Simulation summary

| compound | symmetry | system | functional | remark | result | experiment |
|---|---|---|---|---|---|---|
| CrBi2S2Te2 | - | sheet, +4.5% biaxial strain in its plane | DFT (PBEsol) | - | calculated energy gap 0.00 eV | - |
| Ca2AlAsO6 | Fm-3m | at 6 GPa | DFT (PBE) | doubtful | hole effective mass (harmonic mean over directions) 0.932 m0 | - |
| AlB5N4P2 | Cm, No. 8 | - | DFT (r2SCAN) | - | calculated minimum vertical band gap 1.516 eV | - |
| LaGa2 | P6/mmm | +0.75% biaxial strain in the (0001) plane | DFT (PBEsol) | - | lattice strain Δd/d0 of the (0001) planes -0.583 % | - |
| ordered W0.5Mo0.5Se2 | P-6m2, No. 187 | +3% biaxial strain in the (0001) plane | PBE+D3(BJ) | - | unit-cell edge length a 3.375 Å; unit cell dimension c 12.60 Å; calculated density 7.962 g cm⁻³; average nearest-neighbour interatomic distance 2.550 Å; shortest bond length from W to its first coordination sphere 2.553 Å; longest W–neighbour distance in the first coordination sphere 2.553 Å | - |
| Bi2TiAlO6 | P4/mmm, No. 123 | - | SevenNet-l3i5 (machine-learned potential) | - | V/N 11.6 Å³ per atom | - |
| indium monotelluride | R3m, No. 160 | - | DFT-LDA | - | bulk modulus 31 GPa | InTe (I4/mcm): bulk modulus = 28.7 GPa (high-pressure diffraction) |
| Au2O3 | Fdd2 | - | LAK | doubtful: it includes the strain energy of another functional's geometry | formation energy per atom -0.26 eV/atom | formation enthalpy = -13 kJ/mol (powder, differential scanning calorimetry of thermal decomposition) |